DFT results

## tetragonal Sb2CrO2Se3 [I4/mmm]
BEEF-vdW results
density of electronic states g(E) within roughly 0.2 eV on either side of the Fermi level: 0.612 states/eV per atom
spin polarisation in the vicinity of the Fermi level: 50.07 %
highest spin moment of any atom: 3.120 Bohr magnetons

## orthorhombic Cu2GeSe2Te [Imm2]
r2SCAN-L results
density of electronic states g(E) within roughly 0.2 eV on either side of the Fermi level: 0.063 states/eV per atom

## tetragonal SrScRu2Ge2 [P4mm]
DFT (PBEsol) results
density of electronic states g(E) within roughly 0.2 eV on either side of the Fermi level: 0.591 states/eV per atom
GH: 35.40 GPa
aggregate Young's modulus Y (VRH): 89.80 GPa
C11: 161.7 GPa
C12: 50.67 GPa
C13: 41.79 GPa

## rhombohedral In5N4Sb [R3m]
LAK results
density of electronic states g(E) within roughly 0.2 eV on either side of the Fermi level: 0.115 states/eV per atom

## rhombohedral Zr3C2 [R3m]
DFT (PBEsol) results
density of electronic states g(E) within roughly 0.2 eV on either side of the Fermi level: 0.543 states/eV per atom
GH: 63.47 GPa
aggregate Young's modulus Y (VRH): 166.3 GPa
C11: 334.1 GPa
C12: 90.94 GPa
C13: 63.98 GPa

## trigonal HfTiSe2Te2 [P-3m1], uniaxially strained by +1.5% along [11-20], zero transverse strain
rVV10 results
density of electronic states g(E) within roughly 0.2 eV on either side of the Fermi level: 0.523 states/eV per atom
E(ε) − E(0): 1.578 meV atom⁻¹
stress along the uniaxial loading direction (positive for tension): 1.290 GPa

## tetragonal ScTiNi4Al2 [P4/mmm]
DFT (PBEsol) results
density of electronic states g(E) within roughly 0.2 eV on either side of the Fermi level: 0.663 states/eV per atom
GH: 69.76 GPa
aggregate Young's modulus Y (VRH): 182.7 GPa
C11: 273.2 GPa
C12: 82.81 GPa
C13: 127.7 GPa

## rhombohedral ZrNb3C3 [R3m]
r2SCAN+SOC results
remark: doubtful: the average over energy may be far from the value at the Fermi level itself, and can even change the other way
density of electronic states g(E) within roughly 0.2 eV on either side of the Fermi level: 0.646 states/eV per atom

## tetragonal Ir5Ru [P4/mmm]
r2SCAN meta-GGA results
density of electronic states g(E) within roughly 0.2 eV on either side of the Fermi level: 0.899 states/eV per atom
isotropically averaged Drude plasma energy: 9.501 eV
ωp (basal plane): 9.897 eV
Drude ħω_p (c-axis component): 8.654 eV
(ρλ)_avg over directions: 4.394 10⁻¹⁶ Ω m²
ρλ figure of merit for basal-plane transport: 4.028 10⁻¹⁶ Ω m²

## orthorhombic AgCu2Pt [Ama2]
DFT-LDA results
density of electronic states g(E) within roughly 0.2 eV on either side of the Fermi level: 0.349 states/eV per atom

## cubic TiCuZnAl [F-43m], using the TiPdZnAl cell parameters
rev-vdW-DF2 results
density of electronic states g(E) within roughly 0.2 eV on either side of the Fermi level: 0.584 states/eV per atom
Fermi velocity averaged over the Fermi surface: 3.149 10⁵ m/s

## monoclinic CoNi3Ag2 [P2/m]
LDA (VWN) results
density of electronic states g(E) within roughly 0.2 eV on either side of the Fermi level: 1.278 states/eV per atom
spin polarisation in the vicinity of the Fermi level: -71.38 %
highest spin moment of any atom: 1.782 Bohr magnetons

## hexagonal Mg2CoSn [P63/mmc], uniaxial strain ∥ [11-20]: +2%
BLYP results
density of electronic states g(E) within roughly 0.2 eV on either side of the Fermi level: 0.585 states/eV per atom

## TiNbCN [P-3m1]
DFT (PBEsol) results
density of electronic states g(E) within roughly 0.2 eV on either side of the Fermi level: 0.396 states/eV per atom
GH: 172.6 GPa
aggregate Young's modulus Y (VRH): 430.8 GPa
C11: 517.8 GPa
C12: 152.4 GPa
C13: 140.6 GPa
expt.: TiNbCN (alloy, Fm-3m): Young's modulus = 460 GPa (sound velocity)

## tetragonal Rh2MnAl [P4/mmm]
v2-sregTM results
density of electronic states g(E) within roughly 0.2 eV on either side of the Fermi level: 0.505 states/eV per atom
Fermi velocity averaged over the Fermi surface: 3.078 10⁵ m/s
spin polarisation in the vicinity of the Fermi level: 56.95 %
highest spin moment of any atom: 3.500 Bohr magnetons

## Sr2CuO3 [Immm], -2% uniaxial strain along [001]
DFT (PBEsol) results
density of electronic states g(E) within roughly 0.2 eV on either side of the Fermi level: 0.111 states/eV per atom
E(ε) − E(0): 3.548 meV atom⁻¹
stress along the uniaxial loading direction (positive for tension): -4.109 GPa

## tetragonal Ca2YZn3 [P4/mmm]
DFT (PBEsol) results
density of electronic states g(E) within roughly 0.2 eV on either side of the Fermi level: 0.726 states/eV per atom
GH: 26.29 GPa
aggregate Young's modulus Y (VRH): 65.93 GPa
C11: 64.72 GPa
C12: 36.99 GPa
C13: 32.85 GPa

## TaNbCo6 [P4/mmm]
DFT-LDA results
remark: doubtful: the average over energy may be far from the value at the Fermi level itself, and can even change the other way
density of electronic states g(E) within roughly 0.2 eV on either side of the Fermi level: 0.965 states/eV per atom

## monoclinic CaZn2Ge2 [C2/m], using the SrZn2Ge2 cell parameters
r2SCAN meta-GGA results
density of electronic states g(E) within roughly 0.2 eV on either side of the Fermi level: 0.107 states/eV per atom
(ρλ)_avg over directions: 93.97 10⁻¹⁶ Ω m²

## tetragonal MgIn3 [I4/mmm], using the TiIn3 cell parameters
DFT (PBEsol) results
density of electronic states g(E) within roughly 0.2 eV on either side of the Fermi level: 0.370 states/eV per atom
Fermi velocity averaged over the Fermi surface: 13.55 10⁵ m/s

## tetragonal TiRh2Ge2 [I4/mmm], +1% (001) biaxial strain
r2SCAN+rVV10 results
density of electronic states g(E) within roughly 0.2 eV on either side of the Fermi level: 0.567 states/eV per atom

## tetragonal Hf4IrAu [P4/mmm]
r2SCAN-L results
density of electronic states g(E) within roughly 0.2 eV on either side of the Fermi level: 0.504 states/eV per atom

## orthorhombic Ge5Si2C [Cmm2], pressurized to 8 GPa
SCAN+rVV10 results
density of electronic states g(E) within roughly 0.2 eV on either side of the Fermi level: 0.045 states/eV per atom

## orthorhombic SrCuO2
optB88-vdW results
density of electronic states g(E) within roughly 0.2 eV on either side of the Fermi level: 0.178 states/eV per atom

## tetragonal Y3Ru2In [P4/mmm], (110) in-plane biaxial strain of +2%, no out-of-plane cell relaxation
r2SCAN meta-GGA results
density of electronic states g(E) within roughly 0.2 eV on either side of the Fermi level: 0.519 states/eV per atom
E(ε) − E(0): 9.989 meV atom⁻¹
average in-plane stress (tensile positive): 3.459 GPa

## cubic ScAgCuIn [F-43m], -2% (001) biaxial strain
r2SCAN meta-GGA results
density of electronic states g(E) within roughly 0.2 eV on either side of the Fermi level: 0.357 states/eV per atom
Fermi velocity averaged over the Fermi surface: 6.165 10⁵ m/s
E(ε) − E(0): 3.625 meV atom⁻¹
average in-plane stress (tensile positive): -1.413 GPa

## L12 Ni3Fe [Pm-3m], +2.4% biaxial strain in the (001) plane
DFT-LDA results
density of electronic states g(E) within roughly 0.2 eV on either side of the Fermi level: 0.775 states/eV per atom
Fermi velocity averaged over the Fermi surface: 2.830 10⁵ m/s
spin polarisation in the vicinity of the Fermi level: -59.28 %
highest spin moment of any atom: 2.815 Bohr magnetons
E(ε) − E(0): 10.63 meV atom⁻¹
average in-plane stress (tensile positive): 5.896 GPa
expt.: unstrained Fe0.25Ni0.75 (Pm-3m): ordered moment = 3.1 μB (single crystal, for Fe, 300 K, atomically ordered, neutron scattering)

## BaSr [P63/mmc]
MS-B86bl results
density of electronic states g(E) within roughly 0.2 eV on either side of the Fermi level: 1.425 states/eV per atom

## orthorhombic Sr2AgGa3 [Pmm2]
optB88-vdW results
remark: doubtful: it relaxed to a cell whose proportions differ from the given one's by over 8%
density of electronic states g(E) within roughly 0.2 eV on either side of the Fermi level: 0.572 states/eV per atom

## YNb2Ni2 [I4/mmm]
DFT (PBEsol) results
density of electronic states g(E) within roughly 0.2 eV on either side of the Fermi level: 1.407 states/eV per atom

## tetragonal Ge2W [I4/mmm]
rev-vdW-DF2 results
density of electronic states g(E) within roughly 0.2 eV on either side of the Fermi level: 0.318 states/eV per atom
Fermi velocity averaged over the Fermi surface: 4.643 10⁵ m/s

## Ba2Mg3In [R-3m]
r2SCAN meta-GGA results
density of electronic states g(E) within roughly 0.2 eV on either side of the Fermi level: 0.806 states/eV per atom